SevenNet-0 (machine-learned potential) gives MgZnIn4O8 in F-43m a polycrystalline P-wave velocity of 5.684 km s⁻¹, a speed of sound (shear waves, polycrystal) of 2.830 km s⁻¹ and a θD from the mean sound velocity of 399.3 K.

When LaFeO3 (Pnma) is measured, the volume is 12.14 Å³/atom (275 K, diffraction). SevenNet-0 (machine-learned potential) gives cubic perovskite lanthanum ferrite an average volume per atom of 12.4 A^3/atom.

GGA-PBEsol predicts that SrC2N2Te2 in C2/c has an average first-shell bond length around the Te site of 2.011 angstrom.

rev-vdW-DF2 predicts that Au2WS4 in P222 has an average volume per atom of 23.5 A^3/atom.

LDA predicts that copper gallium sulfide in P3m1 (biaxial ε∥ = +1%, (10-10) plane) (remark: doubtful: the average over energy may be far from the value at the Fermi level itself, and can even change the other way) has a DOS near EF (about ±0.2 eV) of 0.161 states/eV per atom.

GGA-PBEsol predicts that ordered MgS0.25Se0.75 in Cm (ordering with Cm symmetry, 42% of pairs unlike) has an average volume per atom of 25.2 A^3/atom.

GGA-PBEsol predicts that Fe2PtNi in Pmmm (biaxial ε∥ = +3%, (001) plane) has a DOS near EF (about ±0.2 eV) of 0.682 states/eV per atom, a Fermi velocity averaged over the Fermi surface of 3.884 10⁵ m/s, a spin polarization around the Fermi energy of -49.01 %, a highest spin moment of any atom of 2.761 μB, a strain energy per atom of 28.45 meV/atom and a mean in-plane stress σ∥ (positive = tensile) of 12.02 GPa.

GGA-PBE gives LiHgB12 in P6/mmm (at the lattice parameters of LiHgC12) a DOS near EF (about ±0.4 eV) of 0.364 states/eV per atom.

GGA-PBEsol gives a 2D sheet of lead sulfide a mean in-plane stiffness (2D Young's modulus) of 55.22 N/m.

LDA predicts that YScGa4N6 in Cm (-1.6% biaxial strain in the (100) plane) has a calculated E_gap of 2.74 eV.

GGA-PBEsol predicts that Na5LiS6 in Amm2 (biaxial ε∥ = +1.6%, (010) plane) has a maximum distance from S to its first-shell neighbors of 2.165 angstrom and an εzz (z normal to the (010) plane) of -0.997 %.

LDA gives BiScAl2O6 in I-42m (at 8 gigapascals) an orientationally averaged effective hole mass (harmonic average) of 0.871 m₀.

rev-vdW-DF2 predicts that WZrSe2Te2 in P3m1 has a heat of formation of -0.58 eV/atom.

GGA-PBE gives ordered Sn0.2Si0.3Ge0.5 in I-4m2 (remark: doubtful: the gap is so narrow that the bands may be crossed or inverted) a calculated E_gap of 0.10 eV.

r²SCAN gives CoB in Pnma (at 10 GPa) (remark: doubtful) a DOS near EF (about ±0.2 eV) of 0.158 states/eV per atom.

PET-OMat-S (machine-learned potential) gives Ta3MoSi4 in Pm a heat of formation of -0.39 eV/atom.